* HfTiSi2 [Pmn21]: revPBE (remark: doubtful: it includes the strain energy of another functional's geometry) formation energy from the elements -0.77 eV/atom
* ordered W$_{0.75}$Mo$_{0.25}$S$_2$ [Pmm2, no. 25], point defect N$_{S}$ (site 1 of 4), 1 in every 16 substituted: GFN1-xTB (tight binding) computed widest band gap in the vicinity of the Fermi level 0.565 eV, computed occupied-unoccupied gap 0.000 eV; vs experiment: W0.75Mo0.25S2 (alloy, P63/mmc): optical gap = 1.9 eV (1 layer, reflectance contrast at room temperature)
* (010) CoTiSi$_4$ surface [Amm2, no. 38], film thickness 5.2 Å: r2SCAN (remark: doubtful: the cell's symmetry or starting geometry may have kept it from a lower structure) γ$_{surf}$ 1.42 J m⁻²
* novgorodovaite (CaCH$_2$O$_3$Cl), point defect V$_{Ca}$[0], 32-atom supercell: PBE computed widest band gap in the vicinity of the Fermi level 3.638 eV, computed occupied-unoccupied gap 3.638 eV
* Co$_5$Fe$_2$ [C2/m, no. 12]: PET-OMat-S (machine-learned potential) modulus of rigidity (Hill average) 62.71 GPa, modulus of elasticity (Hill average) 168.0 GPa, Voigt-Reuss-Hill Poisson ratio ν$_{VRH}$ 0.340, longitudinal sound velocity v$_l$ (polycrystalline) 5.460 km/s, S-wave velocity of the polycrystalline material 2.689 km/s, Debye temperature (elastic) 402.8 K
* Pt$_7$PdSe$_8$ [Pm, no. 6]: PBEsol formation energy from the elements -0.29 eV/atom
* (010) Mo$_2$W surface [Cmmm, no. 65], film thickness 20.0 Å: PET-OMAD-S (machine-learned potential) γ$_{surf}$ 3.25 J m⁻²
* (110) CdAg surface [Pm-3m, no. 221], film thickness 9.4 Å: r2SCAN E$_{vac}$ − E$_F$ 4.34 eV
* ordered Hf$_{0.5}$Zr$_{0.5}$SeTe [P-3m1, no. 164], point defect Nb$_{Hf}$, 1 in every 4 substituted: rev-vdW-DF2 (remark: doubtful) N(E) within ~0.4 eV of E$_F$ 0.332 states/eV per atom
* (110) RbCsFCl surface [P4mm, no. 99], film thickness 9.5 Å: r2SCAN IP 5.95 eV
* Pt$_3$Pd [Pm-3m, no. 221]: WC B$_0$ 264 GPa
* AlCuPt [Ima2, no. 46]: SevenNet-0 (machine-learned potential) (remark: doubtful: it relaxed to a cell whose proportions differ from the given one's by over 8%) lowest zone-center optical phonon frequency (negative if imaginary) -37.87 cm⁻¹